| Crystal | Symmetry | Case | Method | Remark | Highest phonon wavenumber at q = 0 (without LO–TO splitting) [cm⁻¹] | observed |
|---|---|---|---|---|---|---|
| Hf₂ZrTa₃Ti₆ | Cmmm | on the lattice of Hf2ZrTa3Mn6 | PET-OMat-S (machine-learned potential) | without LO-TO splitting | 283 | - |
| AgAl₂B₆ | P6/mmm | - | PET-OMat-S (machine-learned potential) | without LO-TO splitting | 909 | - |
| Sc₂SeS | R-3m | - | DFT (LDA) | without LO-TO splitting | 369 | - |
| YIr₂GeP | I4mm | - | DFT-PBEsol | without LO-TO splitting | 433 | - |
| RuRhPtAl₃ | Amm2 | +3% biaxial strain in the (001) plane | DFT-r2SCAN | without LO-TO splitting | 351 | - |
| PdIn | Pm-3m | +1.5% uniaxial strain along [111] | DFT-HSE06 | without LO-TO splitting | 141 | - |
| TiF | R-3m | at 6 GPa | HSE06+D3(BJ) | without LO-TO splitting | 596 | - |
| H | Pa-3 | at 1 GPa | HSE06+D3 | without LO-TO splitting | 4359 | H2 (P63/mmc) at ambient pressure: highest zone-centre phonon 4150 cm⁻¹ (coherent Raman spectroscopy of the Q1(0) vibron) |
| C₂F₆S | P2₁/m | at 3 GPa | PET-MAD-S 1.6+D3(BJ) (machine-learned potential) | without LO-TO splitting | 1808 | - |
| BaTa₂As₂O₁₁ | R-3m | - | MACE-MPA-0 (machine-learned potential) | without LO-TO splitting | 1000 | - |
| beta-cristobalite SiO₂ | I-42d | +4.5% shear strain between [110] and [001] | DFT-PBEsol | without LO-TO splitting | 1105 | unstrained SiO2 (rutile (stishovite), P42/mnm): highest zone-centre phonon 967 cm⁻¹ (Raman scattering) |
| WPtCu | P4/nmm | - | DFT-r2SCAN | without LO-TO splitting | 231 | - |
| Cu4Hg2SiGeS8 | Pm | -1% uniaxial strain along [100] | DFT-r2SCAN | without LO-TO splitting | 503 | - |
| Ti₆IrBi | Pm-3 | +1.5% biaxial strain in the (001) plane, other dimensions held | DFT-r2SCAN | without LO-TO splitting | 310 | - |
| CaBeF₄ | I4₁/a | +3.6% shear strain between [110] and [001] | DFT-r2SCAN | without LO-TO splitting | 792 | - |
| Li₂PbF₆ | P-31m | - | SevenNet-0 (machine-learned potential) | without LO-TO splitting | 446 | - |
| InZrF₅ | Imm2 | - | DFT-r2SCAN | without LO-TO splitting | 583 | - |
| CaMg₂Ag₂ | I4/mmm | +2% biaxial strain in the (100) plane | PET-OMat-S (machine-learned potential) | without LO-TO splitting | 268 | - |
| Hf3TiCN3 | Pm-3m | - | SOGGA | without LO-TO splitting | 623 | - |
| CaTlO₆Br | P312 | on the lattice of CaTlO6I | DFT-r2SCAN | without LO-TO splitting | 613 | - |
| Bi₃AsS₂Se₄ | Cm | - | HSE06+D3(BJ) | without LO-TO splitting | 252 | - |
| Ba₂O₂Te | C2/m | - | DFT-HSE06 | without LO-TO splitting | 933 | - |
| AuNi₃ | Pm-3m | - | PET-OMat-S (machine-learned potential) | without LO-TO splitting | 244 | - |
| ZrNbCr₄ | F-43m | - | DFT-r2SCAN | without LO-TO splitting | 380 | - |
| Ba₅In | P4/mmm | -2.4% biaxial strain in the (100) plane | DFT-r2SCAN | without LO-TO splitting | 88 | - |
| Ca₂CdAsSb | Cmc2₁ | on the lattice of Ca2MgAsSb | DFT-r2SCAN | without LO-TO splitting | 220 | - |
| ZrNbMo | P3m1 | - | DFT-r2SCAN | without LO-TO splitting | 199 | - |
| Cd₂OTe | Pnma | - | SevenNet-l3i5 (machine-learned potential) | without LO-TO splitting | 372 | - |
| In₃BAsSb₃ | R3m | - | DFT-r2SCAN | without LO-TO splitting | 523 | - |
| MgHgZn₂Te₄ | I-4 | - | PET-OMat-S (machine-learned potential) | without LO-TO splitting | 237 | - |
| Sr₄Mg₂BiAsSb₂ | Pm | on the lattice of Ba4Mg2BiAsSb2 | DFT-r2SCAN | without LO-TO splitting | 261 | - |
| M'-GdTaO₄ | - | - | DFT-r2SCAN | without LO-TO splitting | 808 | - |